First-principles data

rhombohedral ordered Ga₁.₅Al₀.₅O₃ (R3) was studied in revPBE, where its volume per atom equals 10 Å³ per atom.
Within MACE-MPA-0 (machine-learned potential), monoclinic HfTi₂IrSi₄ (Pm) (under biaxial strain of -1.5% in the (001) plane) is found to have a volume per atom of 15 Å³ per atom.
Li8HfO6 (R-3) (+1.5% biaxial strain in the (0001) plane) was studied in MACE-MPA-0+D3(BJ) (machine-learned potential), where its volume per atom equals 9 Å³ per atom.
VSiC2 (P3m1) was studied in DFT-PBEsol, where its volume per atom equals 11 Å³ per atom.
Within PET-OMAD-S (machine-learned potential), rhombohedral HgPbO₃ (R32) (under biaxial strain of +2% in the (0001) plane) is found to have a volume per atom of 15 Å³ per atom.
Tl2Ba2CuO6 (Cmce) (-1.6% biaxial strain in the (001) plane) was studied in DFT-PBE, where its volume per atom equals 16 Å³ per atom. Measurements on unstrained Tl2Ba2CuO6 (Cmce) find a volume of 15.87 Å³/atom (diffraction).
monoclinic Sn₇Si₅ (Cm) was studied in DFT-r2SCAN, where its volume per atom equals 28 Å³ per atom.
Within DFT-PBEsol, tetragonal Y₃Si₆N₁₁ (P4bm) (under biaxial strain of -0.5% in the (001) plane) is found to have a volume per atom of 12 Å³ per atom.
Within PET-OMat-S (machine-learned potential), trigonal YAl₂N₃ (P3m1) is found to have a volume per atom of 13 Å³ per atom.
VFe2Si (Fm-3m) was studied in PET-OMat-S (machine-learned potential), where its volume per atom equals 11 Å³ per atom. In experiments on it, the volume is 11.15 Å³/atom (diffraction).
Within SevenNet-l3i5 (machine-learned potential), NaAuC2N2 (R-3) (at 2.5 GPa) is found to have a volume per atom of 16 Å³ per atom.
Within DFT-PBE, tetragonal ZrWO₅ (I4mm) (at a pressure of 3 GPa) is found to have a volume per atom of 19 Å³ per atom.
Within DFT-PBEsol, tetragonal Ag₂NiGeTe₄ (I4̄2m) is found to have a volume per atom of 23 Å³ per atom.
Within SevenNet-0 (machine-learned potential), trigonal ordered CdS₀.₅Se₀.₅ (P3m1) is found to have a volume per atom of 28 Å³ per atom.
Within DFT-PBEsol, rhombohedral ordered CdSe₀.₂₅Te₀.₇₅ (R3m) (under biaxial strain of +1% in the (101̄0) plane) is found to have a volume per atom of 33 Å³ per atom.
rhombohedral NaHF₂ (sodium hydrogen fluoride) (R3̄m) was studied in PBE+D4, where its volume per atom equals 12 Å³ per atom. When it is measured, the volume is 11.98 Å³/atom (diffraction).
Within PBE+U, monoclinic Mn₂CoSb₂O₈ (P2₁/c) is found to have a volume per atom of 17 Å³ per atom.
rhombohedral Ca₂P (R3̄m) was studied in PBE+D3(BJ), where its volume per atom equals 33 Å³ per atom.
Within PET-OMat-S (machine-learned potential), cubic CsSrF₃ (cesium strontium trifluoride) (Pm3̄m) is found to have a volume per atom of 23 Å³ per atom.
monoclinic ZnV₂O₆ (zinc metavanadate) (C2/m) was studied in DFT-PBE, where its volume per atom equals 14 Å³ per atom. When ZnV2O6 (C2) is measured, the volume is 11.07 Å³/atom (diffraction).
monoclinic GaAlO₃ (Cm) was studied in SevenNet-l3i5 (machine-learned potential), where its volume per atom equals 10 Å³ per atom.
rhombohedral AlGaMgO₄ (R3m) was studied in DFT-PBE, where its volume per atom equals 11 Å³ per atom.
trigonal GeVCSn (P3m1) was studied in AM05 (remark: not the ground state), where its volume per atom equals 18 Å³ per atom.
Within DFT-PBE, orthorhombic Ba₂Ge (Pnma) (uniaxial strain ε = +1% along [100]) is found to have a volume per atom of 40 Å³ per atom. Measurements on unstrained Ba2Ge (Pnma) find a volume of 38.42 Å³/atom (diffraction).
Hf2TaNbN4 (Pmm2) was studied in rVV10, where its volume per atom equals 11 Å³ per atom.
Within DFT-PBE, cubic ordered KTa₀.₅Nb₀.₅Se₃ (Fm3̄m) (at a pressure of 4 GPa) is found to have a volume per atom of 25 Å³ per atom.
monoclinic BiSb₃Te₆ (Cm) was studied in MACE-MPA-0+D3(BJ) (machine-learned potential), where its volume per atom equals 32 Å³ per atom.
Within DFT-PBEsol, hexagonal ordered ScGa₀.₅Al₀.₅O₃ (P6̄m2) (under biaxial strain of -2.4% in the (0001) plane) is found to have a volume per atom of 10 Å³ per atom.
Within DFT-PBEsol, hexagonal ordered Hf₀.₅Ti₀.₅N (P6̄m2) (uniaxial strain ε = -1% along [11̄00]) is found to have a volume per atom of 10 Å³ per atom.
Within PET-OMat-S+D3(BJ) (machine-learned potential), tetragonal SiO₂ (silicon dioxide) (I4̄2d) is found to have a volume per atom of 15 Å³ per atom. In the lab, SiO2 (P3121) shows a volume of 12.56 Å³/atom (diffraction).
trigonal SiC (carborundum) (P3m1) (under biaxial strain of -0.75% in the (0001) plane) was studied in DFT-PBE, where its volume per atom equals 10 Å³ per atom. Experiment gives unstrained SiC (R3m) a volume of 10.36 Å³/atom (diffraction).
alpha-germanium monotelluride (R3m) was studied in SevenNet-l3i5 (machine-learned potential), where its volume per atom equals 28 Å³ per atom. Experiment gives GeTe (Fm-3m) a volume of 27.27 Å³/atom (diffraction).